Crystal & Symmetry & System & Method & Calculated Eg [eV] & measured \\
\hline
zinc-blende BP & No. 216 & 5 GPa & PBE0 & 2.64 & BP (F-43m) at ambient pressure: band gap 2.0 eV (300 K) \\
2H-AlN & - & +2.4% (0001) biaxial strain & GW (G0W0@PBE) & 5.21 & unstrained AlN (adamantine, P63mc): band gap 6.2 eV (300 K) \\
hexagonal close-packed La & - & - & revTPSS & 0.00 & La (fcc, Fm-3m): band gap 0 eV (a metal, no gap) \\
cubic TiNiSi & No. 216 & 5 GPa & DFT-PBEsol & 0.79 & - \\